DFT results

1. yttrium hafnium boride Y₂HfB₆ (space group R-3m): DFT-PBEsol density 7.025 g/cm3, average nearest-neighbor distance 2.084 angstrom, lattice parameter a 5.586 angstrom, unit-cell edge length c 11.05 angstrom, mean Y–neighbor distance (12 nearest neighbors) 2.623 angstrom, mean Hf–neighbor distance (12 nearest neighbors) 2.612 angstrom
2. Rh (space group Fm-3m): DFT (LDA) bulk modulus B 320 GPa; vs experiment: bulk modulus 270 GPa (fcc)
3. GaAl2P2N (space group I-4m2): DFT-PBEsol enthalpy of formation -0.61 eV per atom
4. hexagonal LiO (space group P63/mmc), -1.5% biaxial strain in the (11-20) plane: AM05 volume per atom 8.0 Å3/atom; vs experiment: unstrained LiO (P63/mmc): volume 8.47 Å³/atom (diffraction)